DFT results

crystal & symmetry & theory & volume [Å³ per atom] & measured \\
\hline
BiAs3O6 & Pc & DFT-r2SCAN & 16 & - \\
Li4Cd2Si2TeSe7 & #6 & HSE06+D3 & 23 & - \\
Hf2Bi & #139 & r2SCAN+rVV10 & 23 & - \\
USiSe & #139 & DFT-r2SCAN & 22 & - \\
Ba4CoTa3O12 & #229 & DFT-r2SCAN & 14 & - \\
BiGaS3 & Ama2 & r2SCAN+rVV10 & 26 & - \\
olivine-type Mg2SiS4 & - & DFT-r2SCAN & 20 & - \\
Ca3MgSnTe5 & #160 & DFT-r2SCAN & 31 & - \\
LiAu2TaO4 & C2/c & DFT-HSE06 & 13 & - \\
TiMnSb & F-43m & DFT-r2SCAN & 20 & - \\
post-aragonite SrCO3 & Pmmn & r2SCAN+rVV10 & 11 & SrCO3 (Pnma): volume 12.76 Å³/atom (diffraction) \\
Sc2Zr3Te6 & #164 & r2SCAN+rVV10 & 26 & - \\
W7O16 & #44 & r2SCAN+U & 12 & - \\
La3Ir4 & R-3 & DFT-r2SCAN & 23 & - \\
HfFeAl & P-62m & DFT-r2SCAN & 16 & - \\
CsSc3HfGeN3 & #63 & DFT-r2SCAN & 18 & - \\
LiBiSe2 & P-3m1 & r2SCAN+rVV10 & 24 & - \\
antimony monoiodide (SbI) & #12 & r2SCAN+rVV10 & 38 & - \\
calcite-type gallium borate & #167 & DFT-HSE06 & 9 & volume 8.53 Å³/atom (100 K, diffraction) \\
ZnGaGeN3 & #9 & DFT-HSE06 & 11 & - \\
tin tungstate (SnWO4) & #60 & r2SCAN+rVV10 & 15 & SnWO4 (Pnna): volume 13.65 Å³/atom (diffraction) \\
Cs4Pt3O3(TeO3)2 & #157 & r2SCAN+rVV10 & 20 & - \\
ScRhO3 & #155 & DFT-r2SCAN & 11 & - \\
TiWO5 & #85 & r2SCAN+U+rVV10 & 13 & - \\